First-principles data

Compound	Symmetry	Case	expt.	Method	Remark	Result
BaGe	Cmcm	-	-	PBE	doubtful	mean Fermi velocity ⟨v_F⟩ 3.604 10⁵ m/s
Pb2SbTaS6	C2/m	-	-	LAK	-	calculated E_gap 0.67 eV
HfNbAlC	P-3m1	uniaxial ε_[0001] = +3%, ε_⊥ = 0	-	PBEsol	-	DOS near E_F (about ±0.2 eV) 0.333 states/eV per atom; strain energy 10.92 meV atom⁻¹; uniaxial stress σ (positive in tension) 7.825 GPa
Na2CaSiO4	I-42m	-	-	BLYP	doubtful: it includes the strain energy of another functional's geometry	formation energy per atom -2.50 eV atom⁻¹
Lu2RuFeSi2	P-4m2	in the unit cell of Ce2RuFeSi2	-	PBEsol	-	mean NN distance 2.552 Å; avg. NN distance at the Lu site (10 neighbors) 3.015 Å
ZrGa3	I4/mmm	-	-	SevenNet-l3i5 (machine-learned potential)	-	formation energy per atom -0.48 eV atom⁻¹
CsRbClI	P4mm	-2.4% biaxial strain in the (001) plane	-	PBEsol	doubtful	orientationally averaged effective hole mass (harmonic average) 1.141 m₀
AlInN2	R-3m	[0001] axis strained uniaxially by +0.75%	-	SCAN	-	strain energy 0.628 meV atom⁻¹; uniaxial stress σ (positive in tension) 3.347 GPa
RhCoAl2	P4/mmm	-	-	LAK	-	DOS near E_F (about ±0.2 eV) 0.254 states/eV per atom; mean Fermi velocity ⟨v_F⟩ 5.269 10⁵ m/s; spin polarisation near the Fermi level 43.18 %; largest atomic spin magnetic moment 0.760 μB
WMoCuAl5	P4/mmm	+1.6% biaxial strain in the (001) plane, other dimensions held	-	PBE	doubtful	DOS near E_F (about ±0.2 eV) 0.137 states/eV per atom; average of the two in-plane principal stresses (tension taken as positive) 5.748 GPa
CdZnSe2	P-4m2	+2% biaxial strain in the (001) plane	unstrained CdZnSe2 (alloy, F-43m): band gap = 2.1 eV (experimental value quoted from Adachi's 2009 compilation)	LDA	-	calculated minimum direct band gap 0.529 eV
LiCuO2	R-3m	-	-	LDA (VWN)	not the ground state; doubtful: it includes the strain energy of another functional's geometry	energy relative to the C2/m phase 105.7 meV atom⁻¹